| Compound | Symmetry | experimental value | Theory | Remark | Volume per atom [Å³/atom] |
|---|---|---|---|---|---|
| shcherbinaite (vanadium(V) oxide) | - | volume = 12.65 Å³/atom (diffraction) | r2SCAN | - | 12.7 |
| Au1 Ba8 In2 | C2/m, No. 12 | - | PET-OMAD-S (machine-learned potential) | - | 41.8 |
| Cu1 Mn1 Si4 V10 | I-42m, No. 121 | - | r2SCAN | - | 12.5 |
| Mg5 Rh6 Sn1 | Cmmm, No. 65 | - | MACE-MPA-0 (machine-learned potential) | - | 15.5 |
| AgAuSn2 | Pnnm | - | PBEsol | - | 22.5 |
| titanium carbide (TiC) | P6_3/mmc, No. 194 | TiC (Fm-3m): volume = 10.13 Å³/atom (diffraction) | r2SCAN | - | 10.8 |
| Fe2 La2 N1 P2 | C2/m, No. 12 | - | r2SCAN | - | 16.6 |
| Au1 Cu7 Pt1 | Imm2, No. 44 | - | PBEsol | - | 12.4 |
| AuCu2In4 | C2/m | - | PBEsol | - | 20.2 |
| Bi1 Lu1 O4 | C2/c, No. 15 | - | r2SCAN+D4 | - | 12.6 |
| Co4 Fe1 Ni4 | I4/mmm, No. 139 | - | EAM (force field) | - | 11.1 |
| Ho1 Rb1 S2 | R-3m, No. 166 | volume = 26.87 Å³/atom (293 K, diffraction) | PBEsol | not the ground state | 26.2 |
| Pd1 Sn1 U1 | P6_3/mmc, No. 194 | - | PBEsol | - | 19.8 |
| KNaNb2S6 | Cm | - | PBEsol | - | 22.0 |
| SrIrZnSn | R3m | - | r2SCAN+SOC | - | 24.1 |
| Ta2Au | P4/nmm | - | r2SCAN | - | 17.7 |
| Br6 Ge1 Rb1 Sc1 | P312, No. 149 | - | PET-MAD-S 1.6+D3(BJ) (machine-learned potential) | - | 35.7 |
| 3R-WSe2 | R3m | WSe2 (P63/mmc): volume = 20.26 Å³/atom (diffraction) | MACE-MPA-0+D3(BJ) (machine-learned potential) | - | 20.4 |
| Ge2 Pd1 Ti2 | P4/mbm, No. 127 | - | r2SCAN | - | 15.7 |
| Cu1 Hf1 Pd1 Ti1 | P4mm, No. 99 | - | r2SCAN | - | 16.1 |
| WPt3Ag2 | P4/mmm | - | PET-OMAD-S (machine-learned potential) | - | 15.5 |
| C1 Ga1 Mn1 Sc2 | C2/m, No. 12 | - | PET-OMat-S (machine-learned potential) | - | 15.3 |
| Ba6 Mo1 O18 W3 | R3, No. 146 | - | PBEsol | - | 14.6 |
| Ga2 Ni1 Y1 | Cmcm, No. 63 | volume = 17.18 Å³/atom (diffraction) | HISS | - | 17.0 |